Simulation summary

We ran r²SCAN on orthorhombic AgSn4 (Ccce) and found that its V/N is 25.7 Å3/atom.
We ran r²SCAN on monoclinic Ti15TcS32 (Cm) and found that its magnetic moment per atom is 0.00 μB/atom.
We ran r²SCAN+rVV10 on orthorhombic Sc4Sb3Se (Cmmm) and found that its calculated density is 5.42 g cm⁻³, its energy relative to competing phases is 13 meV/atom, its atomisation energy per atom is 4.80 eV/atom and its N(EF) is 0.28 per eV per atom.
We ran r²SCAN on the (0001) surface of Ti5C4O (R-3m) and found that its work function is 4.47 eV.
When CuAu-ordered GaAlAs2 is calculated with HSE06+D3, the enthalpy of formation is -0.48 eV/atom.
We ran r²SCAN on the (010) surface of BaPbO3 (Imma) and found that its surface energy γ is 0.90 J/m^2.
We ran r²SCAN+rVV10 on α-SnS (Pnma) (NSP calculation) and found that its calculated smallest direct band-gap energy Eg,dir is 1.26 eV. In the lab, SnS (alpha-SnS, orthorhombic Pnma) shows a smallest direct gap of 1.39 eV (single crystal, 27 K, spectroscopic ellipsometry).
We ran r²SCAN+rVV10 on orthorhombic In3PTe2Se (Pmn21) and found that its magnetic moment per atom is 0.00 μB/atom.
We ran r²SCAN+rVV10 on Mg24Zn7MoTe32 (P-42m) and found that its calculated density is 4.21 g cm⁻³, its energy relative to competing phases is 57 meV/atom and its atomisation energy per atom is 3.05 eV/atom.
When triclinic NaPO3 (P-1) is calculated with r²SCAN, the magnetic moment per atom is 0.00 μB/atom.
We ran r²SCAN on a single silicon impurity atom in monoclinic Co3Ir7 (C2/m) and found that its solution enthalpy ΔH_sol of silicon is -0.85 eV, its E_sol(Si) at the solubility limit is 0.85 eV and its lattice volume change per dissolved silicon atom is 1.1 Å^3.
When BaZn2Si2O7 (Cmcm) is calculated with an estimate of Ce³⁺'s light (r²SCAN+U ΔSCF and a learned potential's force constants), the estimated Ce³⁺ Stokes shift is 0.41 eV and the estimated FWHM of each of the two Ce³⁺ emission bands at 300 K is 252 meV.
When Y5Ge3 (P63/mcm) is calculated with r²SCAN+rVV10, the enthalpy of formation is -0.95 eV/atom. When it is measured, the formation enthalpy is -718.4 kJ/mol (298.15 K).
We ran the study of a defect (r²SCAN, against HSE06's band edges) on vanadium incorporated on the Sc sublattice in B-type Sc2O3 and found that its defect formation energy (DFE) with EF at the center of the band gap, under defect-favoring growth conditions is 0.36 eV.
We ran RPBE on the (112) surface plane of paramelaconite (Cu4O3) (remark: relaxed again to a volume 9% larger than its try's) and found that its CO adsorption energy using the revised PBE functional of Hammer, Hansen and Nørskov is -1.11 eV.
We ran r²SCAN+U on Co3O2(BO3) ludwigite and found that its compression modulus is 189 GPa.